Calculated properties

Q: What does rVV10 give for LiNaHSiB3O8 (space group P21/c)?
A: The G_iso is 36.3 GPa, the isotropic modulus of elasticity E is 90.8 GPa, the Poisson's ratio (polycrystalline average) is 0.249, the C11 is 127 GPa, the C12 is 32.6 GPa and the C13 is 16.9 GPa.

Task: estimate the B3LYP result for cubic TiSrO3 (space group Pm-3m).
Answer: G_iso 117 GPa, isotropic modulus of elasticity E 289 GPa, Poisson's ratio (polycrystalline average) 0.237, C11 330 GPa, C12 110 GPa and C13 110 GPa
In the lab, it shows a shear modulus of 116.8 GPa, a Young's modulus of 285 GPa, a Poisson's ratio of 0.23, a C11 of 318.1 GPa (single crystal, 293 K, ultrasonic) and a C12 of 102.7 GPa (single crystal, 300 K).

Task: estimate the HSEsol result for beta-PbF2.
Answer: G_iso 26.1 GPa, isotropic modulus of elasticity E 70.6 GPa, Poisson's ratio (polycrystalline average) 0.352, C11 118 GPa, C12 60.6 GPa and C13 60.6 GPa
When PbF2 (Fm-3m) is measured, the shear modulus is 22.7 GPa (β), the Young's modulus is 60.6 GPa (β), the Poisson's ratio is 0.333 (fluorite, single crystal, 300 K, Hill average of single-crystal constants, ultrasonic pulse), the C11 is 88.8 GPa (fluorite, single crystal) and the C12 is 47.2 GPa (fluorite, single crystal).

Task: estimate the r2SCAN+rVV10 result for ferrite (Fe).
Answer: G_iso 69.2 GPa, isotropic modulus of elasticity E 184 GPa, Poisson's ratio (polycrystalline average) 0.332, C11 233 GPa, C12 157 GPa and C13 157 GPa
Experiment gives it a shear modulus of 80 GPa (99.9+% purity), a Young's modulus of 211 GPa (bcc), a Poisson's ratio of 0.28 (α, 293 K), a C11 of 230 GPa (single crystal, 300 K) and a C12 of 141 GPa (α, single crystal).

Task: estimate the r2SCAN0 result for γ-CuI (space group F-43m).
Answer: G_iso 14.6 GPa, isotropic modulus of elasticity E 39.1 GPa, Poisson's ratio (polycrystalline average) 0.336, C11 51.1 GPa, C12 34.2 GPa and C13 34.2 GPa
Measurements on CuI (F-43m) find a C11 of 45.1 GPa (sphalerite) and a C12 of 30.7 GPa (sphalerite).

Task: estimate the PBEsol result for 211 MAX phase AlNb2C.
Answer: G_iso 122 GPa, isotropic modulus of elasticity E 300 GPa, Poisson's ratio (polycrystalline average) 0.229, C11 332 GPa, C12 96.9 GPa and C13 124 GPa
When AlNb2C (P63/mmc) is measured, the shear modulus is 117 GPa (polycrystal, ultrasonic speeds of sound), the Young's modulus is 286 GPa and the Poisson's ratio is 0.21.

Task: estimate the BEEF-vdW result for scheelite-type HfGeO4.
Answer: G_iso 92.3 GPa, isotropic modulus of elasticity E 241 GPa, Poisson's ratio (polycrystalline average) 0.307, C11 398 GPa, C12 161 GPa and C13 125 GPa

Task: estimate the vdW-DF-cx result for cubic NaClO3.
Answer: G_iso 14.0 GPa, isotropic modulus of elasticity E 35.3 GPa, Poisson's ratio (polycrystalline average) 0.261, C11 49.2 GPa, C12 12.3 GPa and C13 12.3 GPa
As measured, it has a shear modulus of 13.56 GPa (cubic, 298 K, Hill average of single-crystal constants, resonance), a Poisson's ratio of 0.277 (cubic, 298 K, Hill average of single-crystal constants, resonance), a C11 of 49.9 GPa (single crystal, 293 K, ultrasonic) and a C12 of 14.1 GPa (single crystal, 293 K, ultrasonic).